Calculated properties

hybrid DFT (HSE06) predicts that monoclinic Ag2Ga2Se3S (C2) has a calculated energy band gap of 1.59 eV.
DFT (r2SCAN) gives orthorhombic ruthenium arsenide (RuAs) (Pnma) an atomic volume of 15.2 A^3/atom.
DFT (r2SCAN) predicts that tetragonal strontium nickel tantalum oxide (Sr2NiTaO6) (I4/m) (face: (0 0 1)) has a contribution of {001} to the surface area of the equilibrium crystal shape (ECS) of 3 %.
DFT (r2SCAN) gives a neutral O vacancy in Ag2Cu2O3 (I41/amd) (O-rich) a formation energy E_f of 1.91 eV.
r²SCAN+rVV10 gives CdZnSn2As4 (I-4) a modulus of elasticity in shear of 30 GPa and a modulus of elasticity in tension of 77 GPa.
DFT (r2SCAN) predicts that LiTi4N5 (C2/m) has a modulus of elasticity in shear of 189 GPa and a modulus of elasticity in tension of 454 GPa.
the study of doping limits (r²SCAN, against HSE06's band edges) gives triclinic CaAsP2 (P-1) an n-type Fermi-level pinning position below the conduction band edge of -0.60 eV, a p-type Fermi-level pinning energy above the valence-band maximum of -1.08 eV and a lower of the n-type and p-type doping limits of -1.08 eV.
G0W0@r²SCAN (with r²SCAN's spin-orbit coupling added) gives tetragonal mercury beryllium telluride (HgBeTe2) (I-42d) a calculated difference between the direct and fundamental band gaps (G0W0+SOC) of 0.00 eV.
r²SCAN+rVV10 gives rhombohedral barium tin niobium oxide (Ba6SnNb4O18) (R-3m) a formation energy per atom of -3.16 eV atom⁻¹.
r²SCAN+rVV10 predicts that the (10-1) surface of Ba2Cu2ZrS5 (C2/m) (remark: about 0.8 eV less on a face of like energy) has an electron affinity (semilocal DFT) of 4.33 eV and an ionization energy (IE) calculated with a semilocal XC functional of 4.58 eV.
hybrid DFT (HSE06) predicts that hexagonal barium tantalum oxide (Ba4Ta2O9) (P-6) has an atomic volume of 17.4 A^3/atom. As measured, Ba4Ta2O9 (P63/m) has a volume of 17.83 Å³/atom (diffraction).
hybrid DFT (HSE06) gives chalcopyrite BeGeAs2 an atomic volume of 19.7 A^3/atom.